YPd2Zn (P63/mmc): calculated and measured properties

### Lattice constant a
| source | value | notes |
|---|---|---|
| DFT-r2SCAN | 4.372 Å | calculated |
| expt. | 4.373 Å | X-ray diffraction |

### Lattice constant c
| source | value | notes |
|---|---|---|
| DFT-r2SCAN | 8.965 Å | calculated |
| expt. | 8.914 Å | X-ray diffraction |